Calculated properties

## Ti4SSe6Te (space group P3m1)
rev-vdW-DF2 results
density of states N(E) averaged over approximately EF ± 0.4 eV: 0.361 states/eV per atom

## Pb3SiS8 (space group R-3m)
LDA results
density of states N(E) averaged over approximately EF ± 0.4 eV: 0.315 states/eV per atom

## chromium rhenium oxide (CrRe2O9) (space group P4/mmm), fixed WRe2O9 cell
PBEsol results
remark: doubtful
density of states N(E) averaged over approximately EF ± 0.4 eV: 0.256 states/eV per atom

## silver manganese oxide (AgMn4O8) (space group R-3m)
PBEsol results
remark: doubtful
density of states N(E) averaged over approximately EF ± 0.4 eV: 0.327 states/eV per atom
spin polarisation near the Fermi level: -96.21 %

## Sn2Si6C5Ge3 (space group P3m1), +1.5% shear strain between [1-100] and [0001]
rev-vdW-DF2 results
density of states N(E) averaged over approximately EF ± 0.4 eV: 0.170 states/eV per atom
strain energy: 0.121 meV atom⁻¹
shearing stress: 0.159 GPa

## titanium niobium nitride (Ti5NbN6) (space group P-3m1), ε_[1-100] = +0.75%, uniaxial
r²SCAN results
density of states N(E) averaged over approximately EF ± 0.4 eV: 0.432 states/eV per atom
strain energy: 0.698 meV atom⁻¹
uniaxial normal stress (compression negative): 3.161 GPa

## Ge2InGa3S8 (space group C222), fixed Ge2BiGa3S8 cell
RPBE results
density of states N(E) averaged over approximately EF ± 0.4 eV: 0.231 states/eV per atom

## L12 ZnPt3 (space group Pm-3m), on the lattice of NiPt3
PBE results
density of states N(E) averaged over approximately EF ± 0.4 eV: 0.762 states/eV per atom

## vanadium rhenium sulfide (V3ReS8) (space group Pmm2)
r2SCAN+D3(BJ) results
density of states N(E) averaged over approximately EF ± 0.4 eV: 0.164 states/eV per atom
spin polarisation near the Fermi level: -38.65 %
maximum site-projected spin moment: 0.866 Bohr magnetons

## Mg10AlAs (space group Amm2)
PBE results
density of states N(E) averaged over approximately EF ± 0.4 eV: 0.382 states/eV per atom

## niobium tungsten sulfide (Nb3WS8) (space group Cmmm), external pressure of 6 GPa
r²SCAN results
density of states N(E) averaged over approximately EF ± 0.4 eV: 0.534 states/eV per atom

## Pd2Ag7Cu3Sn4 (space group Pm), -2.4% uniaxial strain along [001]
PBEsol results
density of states N(E) averaged over approximately EF ± 0.4 eV: 0.312 states/eV per atom
uniaxial normal stress (compression negative): -1.770 GPa

## ordered PtS0.5Se1.5 (space group P21/m), ε_[001] = -0.5%, uniaxial
PBE+D3(BJ) results
density of states N(E) averaged over approximately EF ± 0.4 eV: 0.220 states/eV per atom
strain energy: 0.209 meV atom⁻¹
uniaxial normal stress (compression negative): -0.675 GPa

## Hf3Ti2NbN6 (space group Amm2), +3.38% shear strain between [001] and [010]
LDA results
density of states N(E) averaged over approximately EF ± 0.4 eV: 0.350 states/eV per atom

## Mg-Hg compound Mg5Hg (space group P2/m), fixed Mg5Zn cell
LAK results
density of states N(E) averaged over approximately EF ± 0.4 eV: 0.288 states/eV per atom

## ThReB4 (space group Cmmm), +2% biaxial strain in the (001) plane
LDA results
density of states N(E) averaged over approximately EF ± 0.4 eV: 0.305 states/eV per atom

## Mn-Ir-Pd compound Mn2IrPd (space group C2/m), +1% isotropic strain within the (001) plane
PBE results
density of states N(E) averaged over approximately EF ± 0.4 eV: 0.957 states/eV per atom
maximum site-projected spin moment: 3.190 Bohr magnetons

## hafnium tantalum carbide (HfTaC2) (space group Cm), -3% isotropic strain within the (001) plane
PBEsol results
density of states N(E) averaged over approximately EF ± 0.4 eV: 0.253 states/eV per atom

## niobium tungsten hafnium oxide (NbWHf2O8) (space group Immm), fixed NbWTi2O8 cell
r²SCAN results
density of states N(E) averaged over approximately EF ± 0.4 eV: 0.408 states/eV per atom

## Ba2YCu3O8 (space group P4/mmm), +0.75% biaxial strain in the (100) plane
r²SCAN results
density of states N(E) averaged over approximately EF ± 0.4 eV: 0.462 states/eV per atom
strain energy: 0.677 meV atom⁻¹
mean in-plane stress (negative in compression): 1.405 GPa

## lithium nickel oxide (LiNiO2) (space group Fddd)
PBEsol results
density of states N(E) averaged over approximately EF ± 0.4 eV: 0.415 states/eV per atom

## iron oxide (FeO) (space group I-4m2)
MS2 results
density of states N(E) averaged over approximately EF ± 0.4 eV: 0.352 states/eV per atom
maximum site-projected spin moment: 3.016 Bohr magnetons
expt.: FeO (Fm-3m): ordered moment 4.03 μB (for Fe, for the composition Fe₀.₉₉O, at 8 K, by neutron diffraction, on a powder)

## hafnium zirconium niobium oxide (HfZrNb2O8) (space group P-4m2), -1.5% isotropic strain within the (001) plane
WC results
remark: doubtful
density of states N(E) averaged over approximately EF ± 0.4 eV: 0.528 states/eV per atom

## Nb2W2S5TeSe2 (space group Pm), +1.12% shear strain between [010] and [100]
PBE results
density of states N(E) averaged over approximately EF ± 0.4 eV: 0.339 states/eV per atom